1. ordered HgSnAs₀.₅Sb₁.₅ (Fmm2, #42): SevenNet-l3i5 (machine-learned potential) cell volume per atom 34.5 Å³ per atom
2. ordered Al₀.₁₂₅In₀.₃₇₅Ga₀.₅P₀.₇₅Sb₀.₂₅ (Pm, #6): M08-HX calculated E_g^dir 2.692 eV
3. beta-Mo₂N, [110]–[001] shear strain: +2.4%: MACE-MPA-0 (machine-learned potential) total energy per atom referenced to zero strain 1.098 meV/atom, σ_shear 1.218 GPa
4. ordered Ti₀.₂₅Zr₀.₇₅SSe (P3m1, #156): r2SCAN (remark: doubtful: it includes the strain energy of another functional's geometry) formation energy -1.43 eV atom⁻¹
5. SrPdO₃ (P6₃/mmc, #194): DD-r2SCANH calculated band gap 3.56 eV
6. Hg₂Pt₂Ga (Immm, #71): r2SCAN DOS within ~0.2 eV of E_F 0.341 states/eV per atom
7. HfPt₂Se₆ (C2/m, #12), in the TiPt₂Se₆ lattice: r2SCAN+D3(BJ) median optical transition energy 2.747 eV
8. monteponite (CdO), +1% isotropic strain within the (110) plane: WC cell volume per atom 12.9 Å³ per atom [experimental value: unstrained CdO (Fm-3m): volume = 12.94 Å³/atom (diffraction)]